Calculated properties

At the r²SCAN level, La2Cu2CSi2 (C2/m) shows a density of 6.213 g/cm³, a mean distance to the nearest neighbour of 2.290 Å, a lattice constant a of 10.79 Å, a lattice constant b of 4.088 Å, a lattice constant c of 7.357 Å and a β of the conventional cell of 128.8 °.

At the r2SCAN+rVV10 level, C6H8Cl2N2Pt (P2/c) shows a density of 2.923 g/cm³, a mean distance to the nearest neighbour of 1.278 Å, a lattice constant a of 6.894 Å, a lattice constant b of 10.40 Å, a lattice constant c of 6.582 Å and a β of the conventional cell of 115.7 °. Experiment gives it a = 7.087, b = 10.446, c = 6.692 Å (single crystal, 296 K, single-crystal X-ray diffraction, on the paper's own axes).

According to r²SCAN, Ge3Sn5 (Fmm2) has a density of 5.546 g/cm³, a mean distance to the nearest neighbour of 2.615 Å, a lattice constant a of 8.803 Å, a lattice constant b of 8.825 Å, a lattice constant c of 12.51 Å and a mean distance from the Sn site to its 4 nearest neighbours of 2.753 Å.

At the GGA-PBEsol level, FePt3B4 (Pmm2) shows a density of 14.38 g/cm³, a mean distance to the nearest neighbour of 2.019 Å, a lattice constant a of 3.192 Å, a lattice constant b of 3.279 Å, a lattice constant c of 7.547 Å and a mean distance from the Pt site to its 7 nearest neighbours of 2.347 Å.